Calculated properties

Crystal, Space group, Case, Functional, Remark, Result, observed
LaYNi2Ge4, #5, "antimony incorporated on the germanium sublattice (site 1 of 4), 1/16 substitution", r2SCAN, -, mean density of states in a window of roughly ±0.4 eV centred on E_F 0.398 states/eV per atom, -
Zr3Ir2NiZn2Ga, #8, "neutral gallium on the iridium site, 27-atom supercell", rev-vdW-DF2, -, mean density of states in a window of roughly ±0.4 eV centred on E_F 0.579 states/eV per atom, -
(100)-oriented MnCu4S5 surface, #82, film thickness 4.0 Å, PBEsol, -, surface energy per unit area 0.51 J/m2, -
ScNi3PtAu, #160, -, HSE06, -, calculated energy band gap 0.00 eV, -
Cu15In4, #123, -, PET-MAD-S 1.6 (machine-learned potential), -, G_VRH 36.42 GPa; Hill-averaged Young's modulus 98.69 GPa; elastic stiffness constant C11 140.6 GPa; elastic stiffness constant C12 97.08 GPa; elastic stiffness constant C13 101.6 GPa; elastic stiffness constant C33 139.7 GPa, -
Cd2Hg2ZnS5, #22, "aluminum incorporated on the mercury sublattice, 1/6 substitution", r2SCAN, -, calculated largest gap near E_F 1.009 eV; calculated HOMO-LUMO gap 0.000 eV, -
(110)-oriented FeCoNi3 surface, #107, film thickness 5.2 Å, HSE06, doubtful: it includes the strain energy of another functional's geometry, surface energy per unit area 1.49 J/m2, -
Sn5Si2Ge7, #160, "neutral tin vacancy (site 5 of 5), 42-atom supercell", r2SCAN, -, maximum host-atom displacement 2.574 angstrom, -
(0001)-oriented CoNi3Cu2 surface, #164, film thickness 6.1 Å, HSE06, -, mean density of states in a window of roughly ±0.2 eV centred on E_F 0.208 states/eV per atom; spin polarization near the Fermi level -14.19 %; maximum site-projected spin moment 2.146 μB, -
Sc4TiN5, #139, -, HSE06, -, mean density of states in a window of roughly ±0.2 eV centred on E_F 0.122 states/eV per atom, -
TiNb2N3, #187, -, PBEsol+DMFT, -, maximum dynamically screened moment of a d shell in the paramagnetic state 0.200 μB; highest instantaneous on-site magnetic moment of the d electrons 1.570 μB, -
Cs2Ca2H2Cl3F, Fmmm, -, HISS, -, transverse sound velocity v_t of the polycrystalline aggregate 2.421 km s⁻¹; Debye temperature from elastic constants 272.0 K, -
Ra2TeH2, #139, -, PBEsol, -, elastic stiffness constant C44 16.86 GPa; polycrystalline Poisson's ratio ν (Hill average) 0.274; polycrystalline longitudinal sound velocity 2.786 km s⁻¹; transverse sound velocity v_t of the polycrystalline aggregate 1.554 km s⁻¹; Debye temperature from elastic constants 169.6 K, -
(001)-oriented Rb2ZrCl2I4 surface, #12, film thickness 12.8 Å, r2SCAN+rVV10, -, electron affinity χ 3.51 eV, -
MgRh2NiN, #123, "neutral magnesium vacancy, 30-atom simulation cell, with respect to the elemental phases", PET-OMat-S (machine-learned potential), -, formation energy 2.44 eV, -
MgNbCo2, -, "(110)-cut slab, thickness ≈ 9 Å", optB86b-vdW, -, mean density of states in a window of roughly ±0.2 eV centred on E_F 0.621 states/eV per atom; maximum site-projected spin moment 0.010 μB, -
W2ReMoS6Se2, -, free-standing 2D crystal, PET-OMAD-S (machine-learned potential), -, E_form -0.74 eV per atom, -
(010)-oriented La2STe2 surface, #36, film thickness 8.8 Å, N12-SX, -, ionization energy 4.20 eV, -
(100)-oriented YCoSi surface, #129, film thickness 9.8 Å, r2SCAN, -, mean density of states in a window of roughly ±0.2 eV centred on E_F 0.536 states/eV per atom, -
β-ZnP2, P21/c, "Be substituting for Zn (site 1 of 2), 1 in 8", HSE06, -, calculated largest gap near E_F 1.527 eV; calculated HOMO-LUMO gap 1.527 eV, "undoped ZnP2 (P21/c): band gap = 1.6 eV (a direct gap, at an unstated temperature, from exciton absorption spectra)"
Sc5Si3, P63/mcm, "Sn substituting for Sc (15-fold site), 1 in 20", SG4, -, mean density of states in a window of roughly ±0.4 eV centred on E_F 0.668 states/eV per atom, -
TlGeSbBr6, P312, "neutral Li interstitial, 27-atom cell", HSE06, -, calculated largest gap near E_F 2.135 eV; calculated HOMO-LUMO gap 0.000 eV; M_tot per cell 1 μB; maximum site-projected spin moment 0.154 μB, -
SnGe8Si3, #6, -, PBEsol, -, calculated HOMO-LUMO gap 0.000 eV, -
(11-20)-oriented HfZrPd4In2 surface, #187, film thickness 4.5 Å, PET-MAD-S 1.6 (machine-learned potential), -, surface energy per unit area 1.45 J/m2, -